{"compound": "γ-BiB3O6", "space_group": "P21/c", "system": "interstitial O", "method": "r²SCAN with HSE06 band edges", "remark": "further charges may be stable", "emission width at 300 K (hole capture at charge -2) [eV]": 0.70}
{"compound": "TiCa2O4", "space_group": "Pnma", "system": "vacant Ca site, site 4a at 0 0 0, in the growth that favours it most", "method": "r²SCAN with HSE06 band edges", "remark": "further charges may be stable", "formation energy with Fermi level at valence band top (charge +2) [eV]": 3.59, "formation energy with Fermi level at valence band top (charge -1) [eV]": 5.74, "formation energy with Fermi level at valence band top (charge -2) [eV]": 7.82}
{"compound": "Pd0.75Pt0.25Te2", "space_group": "P-3m1", "system": "random-alloy phase", "method": "r²SCAN+rVV10", "mixing energy [meV/atom]": 1.3, "interaction parameter [eV per shared site]": 0.020, "density [g/cm³]": 8.61, "volume above Vegard's law [%]": 0.3}
{"compound": "Zn2MgTe3", "space_group": "Cc", "system": "interstitial Zn, in the growth that favours it most", "method": "r²SCAN+rVV10 with HSE06 band edges", "remark": "further charges may be stable", "formation energy with Fermi level at valence band top (charge +2) [eV]": -0.42, "formation energy with Fermi level at valence band top (charge +1) [eV]": 0.86, "formation energy with Fermi level at valence band top (charge 0) [eV]": 2.02}
{"compound": "CoBaF5(110) slab", "space_group": "P212121", "system": "outermost layer half a layer of F, subsurface F, F, 2 F and BaCoF2", "method": "r²SCAN+U", "outer atoms move out from slab middle (F) [Å]": -0.24}
{"compound": "rock-salt NaCl(210) slab", "space_group": "Fm-3m", "system": "outermost layer half a layer of NaCl, subsurface NaCl", "measured": "NaCl (Fm-3m): surface energy 0.3 J/m² (in air, splitting)", "method": "r2SCAN meta-GGA", "surface energy [J/m2]": 0.33}
{"compound": "Al3GaN4", "space_group": "Cm", "system": "vacant Al site, site 2a at 0.75 0 0.08", "method": "r²SCAN with HSE06 band edges", "unpaired electrons (charge -2)": 1, "unpaired electrons (charge -3)": 0.00}
{"compound": "C-type Y2O3", "system": "Y-site Hf neighboring Y-site Hf", "method": "r2SCAN meta-GGA", "transition level above valence band (+2/+1) [eV]": 4.11, "transition level above valence band (+1/0) [eV]": 4.34, "transition level above valence band (0/-1) [eV]": 4.53}
{"compound": "CoY2F8(001) slab", "space_group": "C2/m", "system": "outermost layer half a layer of Co, subsurface F, from the bulk band edges", "method": "HSE06 hybrid DFT", "electron affinity [eV]": 3.04}
{"compound": "KAu(IO3)4", "space_group": "C2", "system": "O vacancy, site 4c at 0.03 0.43 0.2, in equilibrium with the phases into which the crystal would decompose", "method": "r²SCAN with HSE06 band edges", "remark": "further charges may be stable", "formation energy with Fermi level at valence band top (charge +2) [eV]": -2.08, "formation energy with Fermi level at valence band top (charge +1) [eV]": -0.40, "formation energy with Fermi level at valence band top (charge 0) [eV]": 1.33}
{"compound": "Pt2Si", "space_group": "P-62m", "system": "(10-10) surface, ending in Pt over Si", "measured": "Pt2Si (I4/mmm): work function 5.17 eV (photoemission in ultrahigh vacuum)", "method": "r2SCAN meta-GGA", "work function [eV]": 5.12}
{"compound": "φ-In2Ag(101) slab", "system": "outermost layer In, subsurface Ag", "method": "r2SCAN meta-GGA", "tensile surface stress averaged over directions [N/m]": 1.1}
{"compound": "VS3(001) slab", "space_group": "P21/m", "system": "outermost layer 2 S, subsurface V", "method": "r²SCAN+rVV10", "tensile surface stress averaged over directions [N/m]": 0.0}
{"compound": "Ga2Mn2Si", "space_group": "P-3m1", "system": "neutral vacant Mn site, Mn-rich", "method": "r2SCAN meta-GGA", "defect formation energy [eV]": 0.72}
{"compound": "SnSrS3", "space_group": "Pnma", "system": "neutral vacant Sr site, Sr-rich", "method": "r2SCAN meta-GGA", "change of net moment [μB]": 0.0}
{"compound": "Gd2Ti2O7", "space_group": "Fd-3m", "system": "(110) surface, ending in half a plane of GdTi over 2 O", "method": "r2SCAN meta-GGA", "calculated gap at face [eV]": 2.97}
{"compound": "Fe3Mn", "space_group": "P63/mmc", "system": "neutral vacant Fe site, site 6g at 0.5 0 0, Fe-rich", "method": "r2SCAN meta-GGA", "unrelaxed formation energy [eV]": 1.73, "change of net moment [μB]": -1.8}
{"compound": "rock-salt LaSe", "space_group": "Fm-3m", "system": "(110) surface, ending in LaSe over LaSe", "method": "r²SCAN+rVV10", "outer atoms move out from slab middle (La) [Å]": -0.21, "outer atoms move out from slab middle (Se) [Å]": 0.07}
{"compound": "HgAg2SiS4", "space_group": "Pmn21", "system": "excess electron self-trapped as a small polaron", "method": "r2SCAN meta-GGA", "remark": "no self-trapped carrier was found", "trapping energy [eV]": 0.00}
{"compound": "polar orthorhombic HfO2", "space_group": "Pca21", "system": "O-site F", "method": "PBE0", "transition level above valence band (+1/-1) [eV]": 5.92}
{"compound": "Ti2GeN(0001) slab", "space_group": "P63/mmc", "system": "outermost layer Ti, subsurface N and, on the other side, outermost layer Ge, subsurface Ti", "method": "r2SCAN meta-GGA", "mean surface energy [J/m²]": 2.41, "mean tensile surface stress averaged over directions [N/m]": 1.8}
{"compound": "MnP-type PdGe", "space_group": "Pnma", "system": "dilute Ti impurity", "method": "r2SCAN meta-GGA", "remark": "it replaces Pd", "heat of solution at saturation [eV]": 0.84, "change of volume [Å³ per solute atom]": 1.8}
{"compound": "CuCaO2(100) slab", "space_group": "P4/mmm", "system": "outermost layer CuO, subsurface CaO", "method": "r2SCAN meta-GGA", "work function [eV]": 5.58}
{"compound": "RuSi(001) slab", "space_group": "Immm", "system": "outermost layer Ru, subsurface 2 Si", "method": "r2SCAN meta-GGA", "work function [eV]": 3.75}